With r²SCAN, we obtain for Ca3 O9 Sc4 [R3] a density of 3.57 g/cm³, an energy above competing phases of 66 meV/atom and a cohesive energy of 6.56 eV/atom.
Calculations on Au1 N1 Ta1 Ti1 [P-3m1] with r²SCAN yield a net moment of 0.00 μB/atom.
Calculations on a Ca1 Na12 O7(11-20) slab [R-3] with r²SCAN+rVV10 yield a semilocal ionisation energy of 2.90 eV and a semilocal electron affinity of 0.74 eV.
In experiments on O2 Ti1 (P42/mnm), the volume is 10.41 Å³/atom (diffraction). With r²SCAN+U, we obtain for O2 Ti1 [I4/mmm] a volume of 17.6 Å³/atom.
With r²SCAN+U, we obtain for Ba2 Fe2 O5 [P21] a volume of 15.2 Å³/atom.
With r²SCAN+rVV10, we obtain for an As4 Sr3(100) slab [Fdd2] a surface energy of 0.69 J/m2.
With r²SCAN, we obtain for a Pt4 Rh1(100) slab [I4/m] a surface energy of 2.15 J/m2.
With r²SCAN, we obtain for the (10-1) surface of Mg5PtV12O36 [P-1] a surface energy of 0.62 J/m2.
Calculations on B4 Bi1 Lu2 O12 Sc1 [P1] with r²SCAN yield an electron self-trapping energy of 1.46 eV, a depth of the self-trapped electron's level of 3.11 eV and a self-trapping energy of an electron on a metal or metalloid of 1.46 eV.
Calculations on the (110) surface of Li2Mg11Cd4Ge2Te18 [C222] with r²SCAN yield a surface energy of 0.27 J/m2.
With r²SCAN+rVV10, we obtain for a Cd3 K2 Te4(01-11) slab [P-3m1] a surface energy of 0.32 J/m2.
Measurements on O6 P4 (P21/m) find a formation enthalpy of -1640.1 kJ/mol (298 K). Calculations on O6 P4 [P21/m] with r²SCAN+rVV10 yield an energy of formation of -1.63 eV/atom.
With r²SCAN, we obtain for a Li1 Ni2 Sn2(10-10) slab [P-3m1] (spin polarization neglected) a work function of 3.50 eV.
With r²SCAN+U, we obtain for Ti22Ta2O49 [Pm] a net moment of 0.00 μB/atom.
With r²SCAN, we obtain for Ta9Bi2N4 [P-3] a volume of 17.2 Å³/atom.
Calculations on LaErO3 [P3m1] with r²SCAN yield a density of 7.99 g/cm³.
With r²SCAN+rVV10, we obtain for Gd20 O37 [C2/m] a volume of 13.5 Å³/atom.
Calculations on Nb2MoO6(SO4)2 [R-3] with HSE06 yield a computed band gap of 2.76 eV.
Calculations on a Cu5 Gd1 In1(10-11) slab [R-3m] with r²SCAN yield a surface energy of 1.39 J/m2.
Calculations on Ca2 Ge2 Ni1 Pd1 [P-4m2] with r²SCAN yield a bulk modulus of 65 GPa.
With r²SCAN, we obtain for Ni1 P2 Zr1 [P4/nmm] a computed band gap of 0.00 eV.
With r²SCANh, we obtain for Cd7 Cu16 Pt1 S24 Si8 Te8 [Cm] a net moment of 0.00 μB/atom.
With r²SCAN, we obtain for Al12 Ba7 Ca1 Ge1 O24 [R3m] a density of 3.34 g/cm³ and a cohesive energy of 6.06 eV/atom.
Calculations on CoIr14Ga16 [Fm-3m] with r²SCAN yield a bulk modulus of 232 GPa.
With r²SCAN, we obtain for the (123) surface of Th2Tc3CoSi4 [Ibam] (no spin) a work function of 4.03 eV.
Calculations on hydrogen in an interstitial position in Mg1 O6 Sb2 [P321] with the study of a defect in DD-RSH-CAM (with r²SCAN+rVV10's lattice and size correction) yield a formation energy of interstitial H⁺ at the valence-band top, from H2 gas, by DD-RSH-CAM of -4.09 eV.
With r²SCAN+rVV10, against HSE06's band edges, we obtain for Li on Zn's site in CdZn4Te5 [P3m1] a defect's deepest level, from the nearer band edge of 0.19 eV, a defect's donor level, below the conduction-band bottom of 1.82 eV and a defect's acceptor level, above the valence-band top of 0.19 eV.
With r²SCAN, we obtain for As3 Co2 Ge1 [P21] a shear modulus of 102 GPa and a Young's modulus of 244 GPa.
With r²SCAN+rVV10, we obtain for ZnInSbTe [Pmn21] a volume of 31.4 Å³/atom.
With BEEF-vdW, on RPBE's structures, we obtain for the (10-11) surface of CoAu3Sb8 [R-3] (slab: large) an adsorption energy of COOH by BEEF-vdW of -0.36 eV, an adsorption energy of HCOO by BEEF-vdW of -0.78 eV and an adsorption energy of COOH less that of HCOO by BEEF-vdW of 0.43 eV.
With r²SCAN, we obtain for Pt2NiAl [P4/mmm] an energy of formation of -0.71 eV/atom.
Calculations on the (210) surface of cubic PbTiO3 [Pm-3m] with r²SCAN yield a surface energy of 0.84 J/m2.